Computed values

Within r2SCAN meta-GGA, He in an interstitial position in potassium metasilicate (K2SiO3) (Cmce) is found to have a change of the cell's net moment with one He atom added of 0.00 μB.
The (110) surface of TlIn7P8 (P-42m) was studied in the study of adsorption in HSE06+D4 (starting from r2SCAN+rVV10's structures) (remark: on one of two sides that nearly tie), where its adsorption energy of O by HSE06+D4 equals 0.88 eV and its adsorption energy of O less that of S by HSE06+D4 equals 1.24 eV.
Ba2NbO4 (I4/mmm) was studied in r2SCAN+rVV10, where its shear modulus equals 56 GPa and its Young's modulus equals 148 GPa.
SrCaZn3Se5 (P213) was studied in r2SCAN+rVV10, where its energy of formation equals -1.23 eV per atom.
Within r2SCAN meta-GGA, YbFe2Ge2 (I4/mmm) is found to have an energy of formation of -0.37 eV per atom.
Within r2SCAN meta-GGA, HfTiO4 (I41/amd) is found to have an energy of formation of -3.46 eV per atom. In the lab, HfTiO4 (orthorhombic alpha-PbO2 type, disordered, Pbcn) shows a formation enthalpy of -2034 kJ/mol (powder, 298 K, oxide-melt solution calorimetry with tabulated oxide enthalpies).
Within r2SCAN+rVV10, the (10-15) surface of LiSr4BiTe3 (P-3m1) is found to have an ionization potential of 3.46 eV.
Within HSE06 hybrid DFT, Ag2Ga2AlO5(OH) (P21/m) is found to have a calculated band gap of 2.89 eV.
Ir2Mo3O12 (R-3c) was studied in r2SCAN meta-GGA, where its energy of formation equals -1.67 eV per atom.
Within r2SCAN+rVV10, Cs2Ca6Au2PbSb3 (P4mm) is found to have an energy of formation of -0.88 eV per atom.
Within HSE06 hybrid DFT, tungsten trisulfide (WS3) (Amm2) is found to have a calculated least direct gap of 1.98 eV and a calculated band gap with spin-orbit coupling of 1.44 eV.
The (20-23) facet of SmCuPb (P63mc) was studied in r2SCAN meta-GGA, where its surface energy equals 1.19 J/m².
Within optB86b-vdW, LiLaSi (P4/nmm) is found to have a volume of 22.3 Å³ per atom.
Within r2SCAN meta-GGA, ZnGa2SiP4 (I-42m) is found to have an energy of formation of -0.46 eV per atom.
Within r2SCAN+rVV10, Cu3VTe4 (P3m1) is found to have a shear modulus of 11 GPa and a Young's modulus of 31 GPa.
Within r2SCAN meta-GGA, Tl2Sc6Sb3Te6 (P63/mcm) is found to have a density of 5.72 g/cm³, an energy above competing phases of 27 meV/atom, a cohesive energy of 4.04 eV/atom and a states at Fermi level of 0.17 per eV per atom.
Within r2SCAN+rVV10, CsAgHfTe2Se (P21/m) is found to have a net moment of 0.00 μB per atom.
Within r2SCAN meta-GGA, Sr3NiCu2 (P-3m1) is found to have a shear modulus of 11 GPa and a Young's modulus of 29 GPa.
Within r2SCAN meta-GGA, W2AlGeSi2 (P4mm) is found to have a volume of 14.2 Å³ per atom.
YScMg14 (Amm2) was studied in r2SCAN meta-GGA, where its density equals 2.11 g/cm³, its energy above competing phases equals 4 meV/atom, its cohesive energy equals 2.04 eV/atom and its states at Fermi level equals 0.55 per eV per atom.
Within r2SCAN meta-GGA, Sn2Te3 (R-3m) is found to have a net moment of 0.00 μB per atom.
Within HSE06 hybrid DFT, Ba3GeO5 (I4/mcm) is found to have a calculated band gap of 4.58 eV.
lutetium oxysulfide (Lu2O2S) (P63/mmc) was studied in HSE06 hybrid DFT, where its calculated band gap equals 4.04 eV. In experiments on Lu2O2S (P-3m1), the band gap is 4.48 eV (powder, diffuse reflectance).
Within r2SCAN meta-GGA, the (110) facet of ZrCuGe2 (P4/nmm) is found to have a surface energy of 1.65 J/m².
Be8Se3S5 (P3m1) was studied in HSE06 hybrid DFT, where its calculated least direct gap equals 4.85 eV, its calculated band gap with spin-orbit coupling equals 3.65 eV, its density equals 3.17 g/cm³ and its energy above competing phases equals 24 meV/atom.
Within HSE06 hybrid DFT, MgCd3GeS6 (Cc) is found to have a calculated least direct gap of 2.75 eV, a calculated band gap with spin-orbit coupling of 2.75 eV, a density of 4.03 g/cm³ and an energy above competing phases of 28 meV/atom.
Within r2SCAN meta-GGA, Li4MgGa2SnO8 (P43) is found to have a shear modulus of 81 GPa and a Young's modulus of 202 GPa.
The (213) facet of Be2GeTe4 (I-4) was studied in r2SCAN+rVV10, where its surface energy equals 0.56 J/m².
The (01-12) facet of magnesium dichromate (MgCr2O7) (R-3m) (no spin) was studied in r2SCAN meta-GGA, where its surface energy equals 0.21 J/m².
Within r2SCAN meta-GGA, the (111) surface of BiScO3 (C2/c) is found to have an ionization potential of 5.51 eV.
Cu3VO4 (I-42m) was studied in r2SCAN+rVV10, where its net moment equals 0.00 μB per atom.
tungsten disulfide (WS2) (P31m) was studied in r2SCAN+D4, where its net moment equals 0.00 μB per atom.